Calculated properties

| Formula | Symmetry | System | Method | Remark | Result | experiment |
|---|---|---|---|---|---|---|
| Nb3Cr | P4/mmm | - | SevenNet-l3i5 (machine-learned potential) | - | volume 16.9 Å³ per atom | - |
| Ta5Mn4Ni | P4/mmm | (001)-plane biaxial strain: +3%, cell clamped out of plane | vdW-DF-C09 | - | density of states within about 0.2 eV of the Fermi level 0.653 states/eV per atom | - |
| copper molybdate-III | - | (001)-plane biaxial strain: +2%, cell clamped out of plane | PBEsol | doubtful | energy relative to the unstrained cell 6.621 meV/atom; mean in-plane stress, positive in tension 5.800 GPa | - |
| Au6CdPb | Pmm2 | - | MS-PBEl | - | volume 18.8 Å³ per atom | - |
| TaRhCoZn | F-43m | +2.4% biaxial strain in the (110) plane | PET-OMat-S (machine-learned potential) | - | energy relative to the unstrained cell 14.14 meV/atom; mean in-plane stress, positive in tension 6.300 GPa | - |
| HfNbCS | P-3m1 | - | MACE-MPA-0 (machine-learned potential) | - | energy of formation -1.10 eV per atom | - |
| Li5AgSe4 | C2/m | - | r²SCAN | - | mean distance from the Se site to its 6 nearest neighbours 2.575 Å | - |
| Ge6SSe4Te | Cm | - | r²SCAN | - | theoretical smallest direct gap 0.482 eV | - |
| C4H6I2N2Zn | Cmcm | pressure: 8 GPa | r2SCAN+rVV10 | - | volume 12.2 Å³ per atom | C4H6I2N2Zn (Cmcm) at ambient pressure: volume = 17.37 Å³/atom (220 K, diffraction) |
| BaAgCuBi2 | P4/nmm | - | r2SCAN+rVV10+SOC | - | theoretical band gap 0.00 eV | - |
| full-Heusler MnRu2Sb | - | - | PBEsol | - | density of states within about 0.2 eV of the Fermi level 0.663 states/eV per atom; mean Fermi velocity 2.779 10⁵ m/s; spin polarisation near the Fermi level 95.41 %; shear modulus (Hill average) 102.4 GPa; Young's modulus (Hill average) 267.1 GPa; elastic constant C11 327.2 GPa | - |
| SrPd5Ga2 | Immm | +2.4% biaxial strain in the (100) plane | SOGGA11 | - | density of states within about 0.2 eV of the Fermi level 0.312 states/eV per atom | - |
| Ta2MoWSi2C6 | Cm | +1.2% biaxial strain in the (001) plane | SevenNet-l3i5 (machine-learned potential) | - | energy relative to the unstrained cell 2.751 meV/atom; mean in-plane stress, positive in tension 2.863 GPa | - |
| La2GdAg | I4/mmm | - | PBEsol | - | net moment 1.88 μB per atom | - |
| TiMnIr | Imma | - | r²SCAN | doubtful: it includes the strain energy of another functional's geometry | energy of formation -0.54 eV per atom | - |
| Ba2OTe | P4/nmm | -1% (001) biaxial strain | HSE06 | - | onset of strong absorption (10 per μm) 3.678 eV; reflectance at 589 nm 15.46 %; refractive index at 589 nm 2.296; extinction coefficient at 589 nm 0.000; refractive index at 193 nm 1.913; extinction coefficient at 193 nm 1.436 | - |
| Be4MgTe5 | I-4m2 | - | PET-OMat-S+D3(BJ) (machine-learned potential) | - | lowest optical phonon at the zone centre (negative if imaginary) 46.69 cm⁻¹ | - |
| MgZrIrAl | F-43m | - | LDA | - | hole mass (harmonic mean over directions) 0.613 m_e; shear modulus (Hill average) 69.76 GPa; Young's modulus (Hill average) 182.7 GPa; elastic constant C11 205.5 GPa; elastic constant C12 136.6 GPa | - |
| ScGeBiTe4 | - | sheet, +1% biaxial strain in its plane | HSE06 | - | theoretical smallest direct gap 1.238 eV; hole mass (harmonic mean over directions) 0.463 m_e; energy relative to the unstrained cell 1.436 meV/atom; mean in-plane stress, positive in tension 1.092 N/m | - |
| Sr2TaPt4Si3 | P-4m2 | - | r2SCAN+SOC | - | energy of formation -0.86 eV per atom | - |
| Bi3In3ZrTe8 | R-3m | - | PET-OMAD-S (machine-learned potential) | - | bulk modulus 35 GPa | - |
| Rb2MnBr4 | Fmmm | uniaxially strained by +1% along [001] | r²SCAN | doubtful | mean electron mass 4.38 electron masses | - |
| MnPd3Ni4 | Immm | fixed MnPd3Cu4 cell | PBEsol | - | density of states within about 0.2 eV of the Fermi level 1.233 states/eV per atom; spin polarisation near the Fermi level -69.71 %; largest spin moment on one atom 3.741 μB | - |
| Sr2PtNiO6 | R-3 | - | mBEEF | doubtful: it includes the strain energy of another functional's geometry | energy of formation -1.71 eV per atom | - |
| CsScH2P2O8 | P21/c | ε = +4.5% along [100], all other strain components zero | HSEsol+SOC | - | theoretical smallest direct gap 6.735 eV | - |
| γ-iron | - | ε = -1.5% along [110], all other strain components zero | LDA (VWN) | - | density of states within about 0.2 eV of the Fermi level 1.683 states/eV per atom; mean Fermi velocity 2.435 10⁵ m/s; spin polarisation near the Fermi level -25.96 %; largest spin moment on one atom 2.461 μB | unstrained Fe (fcc, Fm-3m): ordered moment = 0.7 μB (for Fe, metastable fcc phase) |
| TaNiSi | Pnma | - | r²SCAN | - | density of states within about 0.4 eV of the Fermi level 0.539 states/eV per atom | - |
| Li2HgSiSSe3 | P1 | P1 order with 50% unlike pairs | PBE0 | - | theoretical band gap 2.81 eV | - |
| VCo5Ga6 | Immm | - | PET-OMat-S (machine-learned potential) | - | bulk modulus 158 GPa | - |
| chalcopyrite-type CuPN2 | - | - | mBJ | - | theoretical band gap 2.43 eV | - |
| Rh3Co | P63/mmc | - | LDA | - | theoretical band gap 0.00 eV | - |
| scrutinyite-type tin dioxide | - | -3% (100) biaxial strain | SCAN | - | volume 11.6 Å³ per atom | unstrained SnO2 (P42/mnm): volume = 11.92 Å³/atom (diffraction) |